Simulation summary

Formula; Symmetry; Case; Method; Remark; Result; expt.
Hf4CN3; I4/mmm; at 4 GPa; LAK; -; density of states N(E) averaged over approximately EF ± 0.2 eV 0.236 states/eV per atom; -
TaWSSe3; P3m1; -; r2SCAN+rVV10; -; density of states N(E) averaged over approximately EF ± 0.2 eV 0.408 states/eV per atom; -
hexagonal Ag2O; -; +4.5% biaxial strain in the (0001) plane, other dimensions held; r²SCAN; -; "density of states N(E) averaged over approximately EF ± 0.2 eV 0.612 states/eV per atom; mean Fermi velocity ⟨vF⟩ 3.429 10⁵ m/s; energy difference ΔE with respect to the unstrained lattice 31.13 meV/atom; average in-plane normal stress (+ tensile, − compressive) 7.171 GPa"; -
ZrTiSe4; I-4m2; +4.5% biaxial strain in the (001) plane; revPBE; doubtful; density of states N(E) averaged over approximately EF ± 0.2 eV 0.172 states/eV per atom; -
RuCoNiSi6; P3m1; at 3 GPa; r²SCAN; -; density of states N(E) averaged over approximately EF ± 0.2 eV 0.302 states/eV per atom; -
Hg3AsBi; Cmme; on the lattice of Cd3AsBi; AM05; doubtful: it relaxed to a cell whose proportions differ from the given one's by over 8%; density of states N(E) averaged over approximately EF ± 0.2 eV 0.479 states/eV per atom; -
Hf2Zr3Al; R32; -; PW91; -; density of states N(E) averaged over approximately EF ± 0.2 eV 0.889 states/eV per atom; -
ZrW2TiSi4; Pm; +1.5% biaxial strain in the (001) plane, other dimensions held; PBE; -; "density of states N(E) averaged over approximately EF ± 0.2 eV 0.681 states/eV per atom; energy difference ΔE with respect to the unstrained lattice 8.789 meV/atom; average in-plane normal stress (+ tensile, − compressive) 6.052 GPa"; -
B2 MgLa; -; -; PBE+D3(BJ); -; "density of states N(E) averaged over approximately EF ± 0.2 eV 1.003 states/eV per atom; mean Fermi velocity ⟨vF⟩ 3.777 10⁵ m/s"; -
FePtNi6; P4/mmm; -; LDA; -; "density of states N(E) averaged over approximately EF ± 0.2 eV 1.345 states/eV per atom; spin polarization ratio near the Fermi energy -53.47 %; largest local magnetic moment (spin contribution) 2.703 μB"; -
Sr2Fe2OS2F2; I4/mmm; +2% uniaxial strain along [100], other dimensions held; PBE; -; "density of states N(E) averaged over approximately EF ± 0.2 eV 0.373 states/eV per atom; largest local magnetic moment (spin contribution) 3.454 μB; energy difference ΔE with respect to the unstrained lattice 2.204 meV/atom; σ_uniaxial (tensile > 0) 2.594 GPa"; Sr2Fe2OS2F2 (I4/mmm): ordered moment = 3.3 μB (for Fe, give or take 0.1, taking the structure to be a non-collinear two-k one, at 12 to 20 K, by neutron diffraction, on a powder)
NbReS4; P-6m2; at 2 GPa; LDA; -; density of states N(E) averaged over approximately EF ± 0.2 eV 0.739 states/eV per atom; -